Computed values

* orthorhombic Ru3NiAl4 (space group Cmmm, #65): HSE06 calculated bandgap energy 0.00 eV
* Zr2AgGa3 (space group R-3m): MN12-SX calculated bandgap energy 0.00 eV
* orthorhombic Mn2Ni3Au3 (space group Pmmm, #47): HISS (remark: doubtful: it relaxed to a cell whose proportions differ from the given one's by over 8%) calculated bandgap energy 0.00 eV
* trigonal Hf6Al2O (space group P-3m1, #164): r2SCAN calculated bandgap energy 0.00 eV
* hexagonal SmNi3B2 (space group P6/mmm, #191): PBEsol+SOC calculated bandgap energy 0.00 eV
* monoclinic Na2AgAsSeS3 (space group Cm, #8): HSE06 calculated bandgap energy 1.80 eV
* trigonal Hf3RuCo2 (space group P-3m1, #164): PBEsol calculated bandgap energy 0.00 eV
* Ba9Te2SeC9 (space group P-62m): r2SCAN calculated bandgap energy 0.93 eV
* InSiTe3 (space group P-31m), +1% biaxial strain in the (0001) plane, other dimensions held: HSE06+D3 calculated bandgap energy 1.06 eV
* Ba4SbBr5 (space group C2/m): HSE06 calculated bandgap energy 2.35 eV
* Ba2BiSbO6 (space group Cm): B3PW91 calculated bandgap energy 1.70 eV
* HP-Bi2O3 (space group P31c): r2SCAN calculated bandgap energy 2.05 eV; vs observed: Bi2O3 (β): band gap = 2.75 eV (powder, particles about 150 nm)
* trigonal Ti3Co2NiSi3 (space group P3m1, #156), with the lattice vectors of Hf3Co2NiSi3: PBEsol calculated bandgap energy 0.00 eV
* rhombohedral Ag2SnCl6 (space group R-3, #148), under biaxial strain of -3% in the (0001) plane: DD-PBE0 calculated bandgap energy 3.90 eV
* tetragonal K3SiH7 (space group P4/mbm, #127): LDA calculated bandgap energy 2.68 eV
* orthorhombic MgSiN2 (space group Pna21, #33), +1.6% uniaxial strain parallel to [001]: HSE06 calculated bandgap energy 5.52 eV; vs observed: unstrained MgSiN2 (Pna21): band gap = 5.6 eV (X-ray emission and absorption)
* CdHg3S4 (space group P-43m): r2SCANh calculated bandgap energy 0.72 eV
* orthorhombic RuOCl2 (space group Immm, #71), at 2 gigapascals: HSE06+D3(BJ) calculated bandgap energy 0.00 eV
* Ba2CoAgN2 (space group Pmmm): HSE06 (remark: doubtful) calculated bandgap energy 0.60 eV
* trigonal BeCdHgTe3 (space group P3m1, #156): LDA (VWN) calculated bandgap energy 0.26 eV
* cubic LaNi4Ag (space group F-43m, #216), with the lattice vectors of LaPt4Ag: PBEsol calculated bandgap energy 0.00 eV
* cubic BaTiO3 (space group Pm-3m, #221), +4.5% shear, axes [001] and [110]: GW (G₀W₀@PBE) calculated bandgap energy 2.90 eV; vs observed: unstrained BaTiO3 (Pm-3m): band gap = 3.41 eV (thermal gap from high-temperature equilibrium conductivity (above 600 C), conductivity minimum vs PO2)
* hexagonal MgZrSe2 (space group P63/mmc, #194): r2SCAN calculated bandgap energy 0.51 eV
* orthorhombic MgHgSi2As4 (space group Fmm2, #42): N12-SX calculated bandgap energy 0.76 eV
* ZrIr2Si (space group Cmcm), -2.25% biaxial strain in the (010) plane, other dimensions held: vdW-DF2 calculated bandgap energy 0.00 eV
* tetragonal Ca2ScAg4Ge3 (space group P-4m2, #115): PBEsol calculated bandgap energy 0.00 eV
* orthorhombic Cs2UO4 (space group Cmmm, #65), +1% uniaxial strain parallel to [100]: SG4 calculated bandgap energy 2.00 eV
* CaZrSiGeO7 (space group P1), -2.4% biaxial strain in the (001) plane, other dimensions held: HSE06 calculated bandgap energy 6.66 eV
* orthorhombic MoO3 (space group Cmcm, #63): M06 calculated bandgap energy 2.02 eV; vs observed: MoO3 (orthorhombic alpha-MoO3, Pnma): band gap = 3.2 eV
* InAlAs2 (space group P3m1), on the lattice of GaAlAs2: GW (G₀W₀@r2SCAN) calculated bandgap energy 1.47 eV
* Ca2SiS4 (space group P21/m), on the lattice of Sr2SiS4: HSE06 calculated bandgap energy 3.79 eV
* monoclinic Al2SeSCl2 (space group Pm, #6): HSE06+D3 calculated bandgap energy 4.70 eV